compound; space group; functional; volume [Å³ per atom]; measured
YCd₄O(BO₃)₃; Cm; BEEF-vdW; 12; volume = 11.94 Å³/atom (293 K, diffraction)
SrMgF4; P21; PBE+D3; 14; volume = 13.31 Å³/atom (298 K, diffraction)
orthorhombic BeSiN2; Pna21; RPBE; 9; volume = 8.36 Å³/atom (diffraction)
orthorhombic silver chromate; -; rev-vdW-DF2; 14; volume = 13.99 Å³/atom (diffraction)
cesium cadmium gold sulfide (CsCdAuS₂); Cmme; PBE+D3; 28; volume = 27.93 Å³/atom (diffraction)
B4C; Cm; HSEsol; 7; -
CaFe₄Sb₁₂ skutterudite; -; B3LYP; 25; -
perovskite neodymium gallate; -; HSEsol; 11; volume = 11.44 Å³/atom (diffraction)
CuAl2-type Zr₂Ni; -; HSE06+D3; 17; volume = 18.32 Å³/atom (diffraction)
V₂CAs MAX phase; -; AM05; 11; -
cesium antimony iodide; P3̄m1; DFT-PBE; 50; volume = 46.04 Å³/atom (diffraction)
PtAs2; Pa-3; RPBE; 19; volume = 17.70 Å³/atom (diffraction)
vacancy-ordered double perovskite Cs2SnBr6; Fm-3m; vdW-DF3-opt2; 35; -
Pd₂Al intermetallic; Pnma; revPBE+D3; 14; -
KSb; P21/c; optB86b-vdW; 37; volume = 37.39 Å³/atom (diffraction)
D022 titanium trialuminide; -; revTPSS; 16; -
gray tin (tin); -; vdW-DF3-opt2; 36; volume = 34.19 Å³/atom (diffraction)
RuGa₂ intermetallic; Fddd; revPBE; 15; -
rhombohedral bismuth ferrite; R3c; PBE+U; 13; volume = 12.48 Å³/atom (diffraction)
Rh₂FeSn intermetallic; I4/mmm; rVV10; 16; -
calcium zinc nitride (CaZn₂N₂); P3̄m1; optB88-vdW; 12; -
Pr₂Te₄O₁₁; C2/c; vdW-DF-cx; 15; volume = 14.89 Å³/atom (diffraction)
potassium magnesium carbonate; R3̄m; HSEsol; 12; -
Nb₃Au intermetallic; Pm3̄n; rVV10; 18; volume = 17.56 Å³/atom (diffraction)